DFT results

At the EAM (force field) level, FePt5 in C2/m shows a volume of 14.3 Å^3/atom.
At the MACE-MPA-0 (machine-learned potential) level, ordered Sr0.25Ca1.75Ni in P1 (+3% biaxial strain parallel to (100)) shows a volume of 31.0 Å^3/atom.
At the r²SCAN-L level, MnPtCoGe in F-43m shows a volume of 13.9 Å^3/atom.
At the PET-MAD-S 1.6 (machine-learned potential) level, Al3B2P3As2 in R3m shows a volume of 17.8 Å^3/atom.
According to r2SCAN, Nb2MoWSe10 in P-4m2 has a volume of 29.6 Å^3/atom.
At the r2SCAN level, SnGa4S7 in Pc shows a volume of 23.4 Å^3/atom. In the lab, SnGa4S7 (Pc) shows a volume of 22.91 Å³/atom (293 K, diffraction).
At the PBEsol level, CuInSn2O6 in R3 (-3% [0001] uniaxial strain) shows a volume of 12.1 Å^3/atom.
At the r²SCAN+rVV10 level, Ta2Nb7 in C2/m (under 2 GPa pressure) shows a volume of 17.7 Å^3/atom.
At the PBEsol level, Hf2VNi3 in R-3m shows a volume of 14.0 Å^3/atom.
According to r2SCAN, TiRh2Al in P4/mmm has a volume of 14.1 Å^3/atom.
According to r²SCAN+D3(BJ), Sb2S7 in P-1 (-3% biaxial strain in the (001) plane) has a volume of 25.2 Å^3/atom.
According to MACE-MPA-0 (machine-learned potential), Ba3MgTa2S9 in P-3m1 has a volume of 24.0 Å^3/atom.